Calculated properties

Ca4Ag3AuSb4 in Imm2; SevenNet-l3i5 (machine-learned potential); formation energy: -0.72 eV/atom
In3Sn in Pm-3m; hybrid DFT (HSE06); formation energy: 0.04 eV/atom
Cu2CdHfSe2Te2 in Fmm2, (001) plane strained biaxially by -0.5%; DFT-PBEsol (remark: without LO-TO splitting); top zone-centre optical mode: 229 1/cm
ordered CrS1.5Se0.5 in P3m1, at 4 GPa; PET-MAD-S 1.6+D3(BJ) (machine-learned potential) (remark: without LO-TO splitting); top zone-centre optical mode: 527 1/cm
AuNi2Zn in I-4m2; DFT-PBEsol; intrinsic resistivity at 300 K: 7.4 μΩ·cm
ordered Ge0.75Sn0.25O2 in P2/m; DFT (r2SCAN); modulus of rigidity (Hill average): 131.9 GPa; VRH Young's modulus: 334.5 GPa; Voigt-Reuss-Hill Poisson ratio ν_VRH: 0.268; polycrystalline P-wave velocity: 8.057 km/s; vt (polycrystal): 4.533 km/s
CaCoCu2 in R3m; DFT (r2SCAN); magnetic moment per atom: 0.44 Bohr magnetons per atom
B3 AlP; DFT-PBEsol; atomic volume: 20.5 A^3/atom
LiSn2I5 in C2, uniaxial ε_[100] = +2%, ε⊥ = 0; DFT-PBEsol; strain energy: 0.987 meV/atom; uniaxial stress σ (positive in tension): 0.403 GPa
ZrAs in R3m; DFT-PBEsol; atomic volume: 19.9 A^3/atom [experimental value: ZrAs (P63/mmc): volume = 20.16 Å³/atom (diffraction)]
YRu2Ge2 in I4/mmm; LAK; atomic volume: 18.3 A^3/atom [experimental value: volume = 17.56 Å³/atom (diffraction)]
RhAsSe in P213, at 10 GPa; hybrid DFT (HSE06) (remark: without LO-TO splitting); top zone-centre optical mode: 318 1/cm
ZrSn2Ga in I4/mmm; hybrid DFT (HSE06) (remark: without LO-TO splitting); top zone-centre optical mode: 161 1/cm
Cs6Au2I3Br in C2; hybrid DFT (HSE06); maximum zone-centre phonon frequency ω_max of the modelled cell: 69.48 1/cm; formation energy referenced to the Immm phases of Cs3AuI2 and Cs3AuBr2: 2.106 meV/atom
BeHgS2 in P-4m2; DFT (LDA); hole effective mass mh* harmonically averaged over directions: 0.299 m_e; modulus of rigidity (Hill average): 32.15 GPa; VRH Young's modulus: 85.28 GPa; C11: 124.5 GPa; C12: 42.88 GPa
Cu4Zr2Se3S3 in Cm, -4.5% (001) biaxial strain, out-of-plane dimension fixed; DFT (LDA); theoretical Eg: 0.15 eV
Ni2CuSn in P63/mmc; PET-OMat-S (machine-learned potential); lowest optical-branch frequency at the BZ center (negative for an imaginary mode): 44.32 1/cm
Cs2P2SO5 in Imm2, (001) plane strained biaxially by +2%; rSCAN; theoretical Eg (direct): 4.698 eV
RbPS2 in Cc; DFT (r2SCAN) (remark: doubtful); hole effective mass mh* harmonically averaged over directions: 1.528 m_e
Ba6Se3TeS2 in C2/m, (001) plane strained biaxially by -1%; hybrid DFT (HSE06); theoretical Eg: 2.64 eV
TaNiSi in F-43m, at 20 GPa; MACE-MPA-0 (machine-learned potential) (remark: without LO-TO splitting); top zone-centre optical mode: 361 1/cm
γ-CuBr in F-43m, at 1.5 GPa; hybrid DFT (HSE06); atomic volume: 22.8 A^3/atom [experimental value: CuBr (F-43m) at ambient pressure: volume = 23.09 Å³/atom (diffraction)]
Mg2Ga3AlO8 in R3m; DFT-PBEsol; directionally averaged long-wavelength refractive index: 1.918; double refraction (ne − no): -0.050
NiZrF6 in Fm-3m; BLYP+U+SOC; largest atomic spin magnetic moment: 1.861 Bohr magnetons; largest orbital moment magnitude on any atom: 0.172 Bohr magnetons
CaCdBr2 in R-3m; DFT (LDA); electron band mass: 0.37 m_e
Ag7TaO6 in R3; hybrid DFT (HSE06); theoretical Eg (direct): 1.851 eV
Rb2LiYF6 in Fm-3m; TASK; theoretical Eg (direct): 10.13 eV
CaMgSi in P4/nmm; DFT (LDA); D(E) averaged from about 0.2 eV below to about 0.2 eV above EF: 0.138 states/eV per atom
ordered W0.5Mo0.5O3 in R3m, at 8 GPa; N12; atomic volume: 13.2 A^3/atom
ScGa2AlN4 in Cmmm, (010) plane strained biaxially by +2%; TPSS; atomic volume: 10.0 A^3/atom
Ti2Cu5Pd in I4/mmm; WC (remark: doubtful: it includes the strain energy of another functional's geometry); formation energy referenced to the Pm-3m phases of TiPd3 and TiCu3: 14.86 meV/atom
Ag4IrCu in I422, constrained to the Mg4IrCu lattice; hybrid DFT (HSE06); D(E) averaged from about 0.2 eV below to about 0.2 eV above EF: 0.268 states/eV per atom